CoNb₂ (space group I4/mmm) by DFT (LDA) => net moment 0.08 μB per atom
Cr₃Si (trichromium silicide) (space group Fm3̄m) by DFT-r2SCAN (remark: doubtful) => net moment 0.50 μB per atom
Al₂PtNi (space group P4/mmm), cell parameters taken from RuPtAl₂ by LAK => net moment 0.00 μB per atom
hexagonal Fe₂Ge by DFT-HSE06 => net moment 1.96 μB per atom
CoO (cobalt(II) oxide) (space group R3m) by DFT (LDA) => net moment 0.00 μB per atom
NiCN₂ (nickel carbodiimide) (space group R3̄m) by GAM => net moment 0.00 μB per atom
NiPtCoMn (space group P1̄) by DFT-r2SCAN => net moment 1.72 μB per atom
CuNiLa₂C (space group P4/mmm), cell parameters taken from La₂NiZnC by r2SCAN+rVV10 => net moment 0.00 μB per atom
ordered Hf₀.₅Ti₀.₅V₂Mn₃ (space group I4/mmm) by DFT-PBEsol => net moment 0.08 μB per atom
Pd₅TiSi₄ (space group P4/mmm), cell parameters taken from TiRu₅Si₄ by HSEsol => net moment 0.09 μB per atom
La2Co4SbAs3 (space group Amm2) by DFT-r2SCAN => net moment 0.39 μB per atom
Ir₂Ni (space group P3̄m1), cell parameters taken from RuIr₂ by PBEsol+SOC => net moment 0.14 μB per atom
HgMnMg₂Te₄ (space group P3m1), cell parameters taken from Mg₂CdHgTe₄ by M11 => net moment 0.62 μB per atom
Cu2InMnSe4 (space group I-42m) by HSE12 => net moment 0.50 μB per atom
NiCoIr₂ (space group C2/m), +0.75% [100] uniaxial strain by N12 => net moment 0.52 μB per atom
CrBaF₆ (space group R3̄m), under biaxial strain of +1% in the (0001) plane by DFT-r2SCAN => net moment 0.25 μB per atom
Fe₉Ge (space group C2/m), pressure: 10 GPa by DFT-PBEsol => net moment 1.78 μB per atom
VZrBr₆ (space group P3̄1m), pressure: 4.5 GPa by DFT (LDA) => net moment 0.00 μB per atom
Ni₃CoMn₂Sc₂ (space group Fmmm) by DFT-r2SCAN => net moment 1.20 μB per atom
CuBeF₄ (space group P2₁/c) by DFT-PBEsol => net moment 0.17 μB per atom
Al₂FeMn (space group P4/mmm), under biaxial strain of +2% in the (100) plane by DFT (LDA) => net moment 0.58 μB per atom [experiment: unstrained Al2FeMn (alloy, Pm-3m): saturation moment per atom = 0.4725 μB (5 K, vibrating sample magnetometry)]
AlMn₂Fe₂ (space group R3̄m) by r2SCAN+rVV10 => net moment 2.34 μB per atom
RhIr₂Fe (space group I4̄m2) by PBEsol+SOC => net moment 0.73 μB per atom
hcp nickel by DFT (LDA) => net moment 0.60 μB per atom [experiment: Ni (fcc, Fm-3m): saturation moment per atom = 0.604 μB (0 K)]
NiSnO₃ (nickel stannate) (space group R3̄), uniaxially strained by -2.25% along [112̄0], zero transverse strain by DFT-PBEsol => net moment 0.40 μB per atom
GaNiLu (space group P6̄m2), cell parameters taken from LaNiGa by optPBE-vdW => net moment 0.00 μB per atom
ordered CoAlSi₀.₅Ge₀.₅ (space group Imma) by HISS => net moment 0.21 μB per atom
Cr₂YSiP (space group I4mm) by r2SCAN+rVV10 (remark: not the ground state) => net moment 0.94 μB per atom
CrZr₅ (space group P4/mmm) by DFT-PBEsol => net moment 0.19 μB per atom
Sr2MnSnO6 (space group I4/m) by LDA+U => net moment 0.30 μB per atom
ThCr2Si2-type LaCo2P2 (space group I4/mmm) by DFT-HSE06 => net moment 0.36 μB per atom [experiment: saturation moment per atom = 0.156 μB (tetragonal, magnetic measurement)]
NiFeF₆ (space group R3̄) by DFT-PBEsol => net moment 0.25 μB per atom